1. Hg₅S₃Se₂ (space group R3m): PET-MAD-S 1.6 (machine-learned potential) lowest q = 0 optical phonon frequency ν_opt (minus sign if imaginary) 17.13 1/cm
2. MgO₂Zn (space group P4̄m2), under biaxial strain of -0.5% in the (001) plane: WC cell volume per atom 12 Å³ per atom
3. ZrPtSe4, sheet: HSE06 calculated minimum direct band gap 1.304 eV
4. Ge₂Si₂TiV (space group C2), keeping the TiTaGe₂Si₂ lattice: LDA calculated band gap E_g 0.0 eV
5. Er2Ni3Sn5 (space group Ibam): PBE formation energy per atom -0.4 eV per atom
6. O₈Ta₃W (space group Cmmm): PBE lattice constant a 7.049 Å, cell length b 7.084 Å, c-axis length 5.694 Å, density 9.983 g/cm³, nearest-neighbor distance averaged over all atoms 2.017 Å, distance from tantalum to the closest atom in its first coordination shell 2.024 Å
7. MoNbS₈W₂ (space group Pmm2), under biaxial strain of +1% in the (010) plane: GFN1-xTB (tight binding) cell volume per atom 17 Å³ per atom
8. C₂NaO₆Y (space group C2): HSE06@PBE calculated band gap E_g 6.8 eV
9. HfO₆Sn₃ (space group P4/mmm), 2 GPa: PBEsol calculated minimum direct band gap 1.742 eV
10. Br₂Cu₃I (space group P3̄m1): PBE (remark: without LO-TO splitting) ω_max(Γ) 125 1/cm
11. CSi (space group Pmm2), under biaxial strain of +4.5% in the (100) plane: PBEsol cell volume per atom 11 Å³ per atom; vs experimental value: unstrained CSi (R3m): volume = 10.33 Å³/atom (diffraction)
12. Gd3Si2O8Cl (space group C2/c): PBE+U formation energy per atom -3.6 eV per atom
13. BrClLi₆O₂ (space group P4/mmm), under biaxial strain of +1% in the (001) plane: PBEsol cell volume per atom 12 Å³ per atom
14. AsIn₄P₂Sb (space group Cm): PET-MAD-S 1.6 (machine-learned potential) Debye temperature derived from elastic moduli 238.8 K
15. SSeSn, nanosheet, both in-plane lattice constants changed by +1.2%: PBE+D3(BJ) (remark: doubtful) conduction band minimum below the vacuum level 5.1 eV
16. SbBP2 (space group P3m1): PBE calculated band gap E_g 0.0 eV
17. HfSTe (space group P3m1), +2% strain along [112̄0], no Poisson relaxation: LDA calculated band gap E_g 0.0 eV
18. AsBrZn₂ (space group R3̄m): PBE density of states within about 0.2 eV of the Fermi energy 0.201 states/eV per atom, ⟨v_F⟩ 7.036 10⁵ m/s, elastic stiffness c11 75.59 GPa, elastic stiffness c12 55.96 GPa, elastic stiffness c13 38.35 GPa, elastic stiffness c33 93.51 GPa
19. NiSiV (space group F4̄3m): PBE cell volume per atom 14 Å³ per atom
20. CSi₇ (space group P3m1): GFN1-xTB (tight binding) cell volume per atom 19 Å³ per atom
21. nitratine (NNaO₃), ε_[112̄0] = +1%, uniaxial: PBEsol calculated minimum direct band gap 3.276 eV
22. 1T-MoS₂ (space group P3̄m1): PBE (remark: doubtful: it includes the strain energy of another functional's geometry) energy difference ΔE with respect to the R3m phase 280.0 meV/atom
23. Hg₂Mg₃S₆Zn (space group P3m1): rSCAN calculated minimum direct band gap 1.433 eV
24. In3GaS6 (space group R3), -3% biaxial strain in the (0001) plane: LDA (remark: doubtful: the gap is so narrow that the bands may be inverted) directional harmonic mean hole mass ⟨1/m_h*⟩⁻¹ 0.551 m₀
25. MoNb₃O₆ (space group R3): r2SCAN lattice constant a 4.882 Å, c-axis length 16.43 Å, density 6.911 g/cm³, nearest-neighbor distance averaged over all atoms 2.091 Å, distance from oxygen to the closest atom in its first coordination shell 2.086 Å, maximum first-shell O–neighbour separation r_max 2.164 Å
26. O₂SnZn (space group P4mm): optB86b-vdW+U cell volume per atom 17 Å³ per atom
27. Fe4CoPt2Ni (space group Amm2), +3.6% shear strain between [001] and [010]: PBEsol nearest-neighbor distance averaged over all atoms 2.486 Å, distance from cobalt to the closest atom in its first coordination shell 2.416 Å, maximum first-shell Co–neighbour separation r_max 2.733 Å
28. InLaLi₂O₄ (space group C2/m), 10 GPa: PET-OMat-S (machine-learned potential) cell volume per atom 12 Å³ per atom
29. HfSe₈Ti₂Zr (space group P3m1), under biaxial strain of +1% in the (0001) plane: r²SCAN+D3(BJ) lattice constant a 3.700 Å, c-axis length 24.21 Å, density 5.770 g/cm³, nearest-neighbor distance averaged over all atoms 2.623 Å, distance from titanium to the closest atom in its first coordination shell 2.584 Å, maximum first-shell Ti–neighbour separation r_max 2.584 Å
30. Cs₂GeI₆Sn (space group P4/m): PBEsol formation energy per atom -1.1 eV per atom
31. AlN₄Sc₂Y (space group R3m): HSE06 calculated band gap E_g 1.2 eV
32. PbCdSe2 (space group Cm): PET-OMAD-S (machine-learned potential) formation energy per atom -0.5 eV per atom